Simulation summary

Co2Ag (I4/mcm), on the lattice of Co2Cu
functional: DFT (PBEsol)
magnetization M: 1.05 μ_B/atom

Heusler Co2MnGa (Fm-3m), +3.6% biaxial strain in the (001) plane
functional: rMGGAC
magnetization M: 1.27 μ_B/atom
measured: unstrained Co2MnGa (L21 full Heusler (Cu2MnAl type), Fm-3m): saturation moment per atom 1.012 μB (magnetometry)

intermetallic MoPt3 (Pm-3m), (001) biaxial strain, ε = +1.5%
functional: DFT-LDA
magnetization M: 0.00 μ_B/atom

intermetallic TiMnPdCd (Pmmm)
functional: r2SCAN+SOC
remark: doubtful
magnetization M: 0.40 μ_B/atom

B2 MnPd (Pm-3m), -3% biaxial strain in the (111) plane, other dimensions held
functional: r2SCAN+SOC
remark: not the ground state
magnetization M: 2.25 μ_B/atom

Pu2SOF2 (P-4m2), P-4m2 atomic arrangement with 33% mixed pairs
functional: r2SCAN meta-GGA
magnetization M: 1.67 μ_B/atom

intermetallic CoPtNi4 (C2/m)
functional: OFR2
magnetization M: 0.81 μ_B/atom

V2KS2O (P4/mmm)
functional: HSE06 hybrid DFT
magnetization M: 0.00 μ_B/atom